Formula, Space group, System, Functional, Calculated bandgap energy [eV], observed
AgGaGeSe₄, I4̄, -, HSE, 2.23, "Ag0.5Ga0.5Ge0.5Se2 (alloy, I-42d): band gap 1.85 eV (optical absorption)"
TiSiO4, Cmmm, at 5 GPa, HSE, 2.69, -
ordered Sn₀.₈Ge₀.₂Te, I4, applied [100]–[001] shear of +1.12%, GGA-PBEsol, 0.17, -
RbYS2, P63/mmc, +2.25% biaxial strain in the (10-10) plane, r2SCAN50+SOC, 5.77, "RbYS2 (R-3m): band gap 4.04 eV (doped, band edge in photoluminescence excitation)"